* TiS (space group P$\bar{6}$m2), applied [1$\bar{1}$00]–[0001] shear of +0.75%: DFT (LDA) (remark: without LO-TO splitting) highest-frequency Γ mode without LO–TO splitting 398 cm^-1
* Pb$_{3}$ZnSeTe$_{3}$ (space group Cm), using the Cd$_{3}$ZnSeTe$_{3}$ cell parameters: DFT-PBEsol (remark: without LO-TO splitting) highest-frequency Γ mode without LO–TO splitting 232 cm^-1
* ordered Sn$_{0.125}$Ge$_{0.75}$Si$_{0.125}$ (space group P3m1), P = 1 GPa: DFT-PBEsol (remark: without LO-TO splitting) highest-frequency Γ mode without LO–TO splitting 365 cm^-1
* NiPd$_{5}$Ag$_{2}$ (space group P2/m): DFT-PBEsol (remark: without LO-TO splitting) highest-frequency Γ mode without LO–TO splitting 242 cm^-1
* CoPdB$_{2}$ (space group Amm2): hybrid DFT (HSE06) (remark: without LO-TO splitting) highest-frequency Γ mode without LO–TO splitting 771 cm^-1
* MnFe$_{2}$Ni (space group P4/mmm), P = 2.5 GPa: DFT (r2SCAN) (remark: without LO-TO splitting) highest-frequency Γ mode without LO–TO splitting 315 cm^-1
* InAsS$_{4}$ (space group I$\bar{4}$): DFT (r2SCAN) (remark: without LO-TO splitting) highest-frequency Γ mode without LO–TO splitting 411 cm^-1
* delta-GaSe (space group P6$_{3}$mc), -1% strain applied along the [1$\bar{1}$00] axis: r2SCAN+D3(BJ) (remark: without LO-TO splitting) highest-frequency Γ mode without LO–TO splitting 312 cm^-1; vs expt.: unstrained GaSe (P-6m2): highest zone-centre phonon = 306 cm⁻¹ (Raman)
* Sc$_{6}$AlN$_{7}$ (space group Immm): DFT (r2SCAN) (remark: without LO-TO splitting) highest-frequency Γ mode without LO–TO splitting 715 cm^-1
* VAgSi$_{2}$ (space group P4/mmm): PET-OMAD-S (machine-learned potential) (remark: without LO-TO splitting) highest-frequency Γ mode without LO–TO splitting 355 cm^-1
* Zn$_{6}$S$_{3}$SeTe$_{2}$ (space group P3m1): DFT (r2SCAN) (remark: without LO-TO splitting) highest-frequency Γ mode without LO–TO splitting 331 cm^-1
* Rh4Ni2AlIn5 (space group I4/mmm): DFT (r2SCAN) (remark: without LO-TO splitting) highest-frequency Γ mode without LO–TO splitting 256 cm^-1
* Sn4PbSi3 (space group R3m): HISS (remark: without LO-TO splitting) highest-frequency Γ mode without LO–TO splitting 475 cm^-1
* NaSbSe$_{2}$ (space group R$\bar{3}$m), (11$\bar{2}$0) plane strained biaxially by +0.75%: DFT-PBEsol (remark: without LO-TO splitting) highest-frequency Γ mode without LO–TO splitting 189 cm^-1
* PtCu3 (space group Pm-3m), +1.2% biaxial strain in the (001) plane: DFT (r2SCAN) (remark: without LO-TO splitting) highest-frequency Γ mode without LO–TO splitting 233 cm^-1
* ordered Cd$_{0.5}$Zn$_{0.5}$S (space group Pmn2$_{1}$): DFT-PBEsol (remark: without LO-TO splitting) highest-frequency Γ mode without LO–TO splitting 322 cm^-1